First-principles data

DFT-r2SCAN gives pyrochlore Lu2V2O7 a total magnetic moment per atom of 0.18 μ_B/atom. In the lab, it shows a net moment of 0.176 μB/atom (at 5 K, by magnetisation measurements, on a polycrystal).